Calculated properties

Calculations on BiLaO₂Cl₂ [P4mm] with PBEsol yield a long-wavelength refractive index (mean over directions) of 2.328 and a birefringence (extraordinary less ordinary index) of -0.124.
With PBEsol, we obtain for Mg₂SiTe₄ [I-42m] a long-wavelength refractive index (mean over directions) of 2.604.
Calculations on MgBeSe2 [I-42d] with PBEsol yield a long-wavelength refractive index (mean over directions) of 2.351 and a birefringence (extraordinary less ordinary index) of -0.010.
With PBEsol, we obtain for InSc₃O₆ [P-3m1] a long-wavelength refractive index (mean over directions) of 2.163 and a birefringence (extraordinary less ordinary index) of -0.034.
Calculations on MgV₂O₆ (magnesium metavanadate) [C2/m] (biaxial ε_∥ = -0.8%, (001) plane) with r2SCAN yield a long-wavelength refractive index (mean over directions) of 1.976.
Calculations on BaSrTe2 [P4/mmm] (at 1 GPa) with PBEsol yield a long-wavelength refractive index (mean over directions) of 2.532.
Calculations on Be₂SSe [I-42d] with PBEsol yield a long-wavelength refractive index (mean over directions) of 2.408 and a birefringence (extraordinary less ordinary index) of 0.001.
With PBEsol, we obtain for BaZnOSe [P3m1] a long-wavelength refractive index (mean over directions) of 2.397.
With PBEsol, we obtain for InAl4N5 [I-4] a long-wavelength refractive index (mean over directions) of 2.280 and a birefringence (extraordinary less ordinary index) of 0.004. Experimentally, Al0.8In0.2N (alloy, P63mc) has a size of the birefringence of 0.068 (film, at 413 nm, optically positive, spectroscopic ellipsometry).
With PBEsol, we obtain for ScBS₃ [R-3c] a long-wavelength refractive index (mean over directions) of 2.809.
Calculations on Be₂Li₂PAs [P-6m2] with PBEsol yield a long-wavelength refractive index (mean over directions) of 3.345.
Calculations on AgYS₂ [P3m1] with PBEsol yield a long-wavelength refractive index (mean over directions) of 2.733 and a birefringence (extraordinary less ordinary index) of -0.027.
With PBEsol, we obtain for InAsO₄ (indium arsenate) [Cmcm] a long-wavelength refractive index (mean over directions) of 1.952.
With PBEsol, we obtain for SbB₃O₆ [C2] a long-wavelength refractive index (mean over directions) of 1.861.
With PBEsol, we obtain for LuBaO₂Cl [P4mm] a long-wavelength refractive index (mean over directions) of 1.882 and a birefringence (extraordinary less ordinary index) of -0.073.
With PBEsol, we obtain for NaRbTe [P4/nmm] a long-wavelength refractive index (mean over directions) of 2.083.
With PBEsol, we obtain for AuRbS₂ [P4/mbm] a long-wavelength refractive index (mean over directions) of 2.510.
Calculations on GaB₄P₄Sb [I-4] with PBEsol yield a long-wavelength refractive index (mean over directions) of 3.342.
Calculations on MgCdSi2P4 [I-4] with PBEsol yield a long-wavelength refractive index (mean over directions) of 3.154.
With PBEsol, we obtain for ZnLiAsO₄ [I-4] a long-wavelength refractive index (mean over directions) of 1.755 and a birefringence (extraordinary less ordinary index) of 0.046.
With PBEsol, we obtain for half-Heusler PbPtZr a long-wavelength refractive index (mean over directions) of 4.434 and a birefringence (extraordinary less ordinary index) of 0.000.
With PBEsol, we obtain for Sr₂SSe [P4/mmm] a long-wavelength refractive index (mean over directions) of 2.263 and a birefringence (extraordinary less ordinary index) of -0.003.
With PBEsol, we obtain for Hf₂CsN₃ [P-3m1] a long-wavelength refractive index (mean over directions) of 2.837.
Calculations on Ba₄SbI₅ [C2/m] with PBEsol yield a long-wavelength refractive index (mean over directions) of 2.133.
With PBEsol, we obtain for Sn2BO3Br [P321] a long-wavelength refractive index (mean over directions) of 2.276.
With PBEsol, we obtain for AlInSc₂N₄ [R-3m] a long-wavelength refractive index (mean over directions) of 2.919 and a birefringence (extraordinary less ordinary index) of -0.038.
Calculations on GaZn₂AgS₄ [I-42m] with PBEsol yield a long-wavelength refractive index (mean over directions) of 2.595.
With PBEsol, we obtain for ZnCs₂O₂ [I4/mmm] a long-wavelength refractive index (mean over directions) of 1.793 and a birefringence (extraordinary less ordinary index) of 0.130.
With PBEsol, we obtain for NaGeP [P3m1] a long-wavelength refractive index (mean over directions) of 3.288.
With PBEsol, we obtain for BaMoO₄ (barium molybdate) [P2₁/m] a long-wavelength refractive index (mean over directions) of 1.891.
With PBEsol, we obtain for AlCdPSe [R3m] a long-wavelength refractive index (mean over directions) of 2.832.
Calculations on BaNa₂O₂ [P-3m1] with PBEsol yield a long-wavelength refractive index (mean over directions) of 1.909 and a birefringence (extraordinary less ordinary index) of -0.062.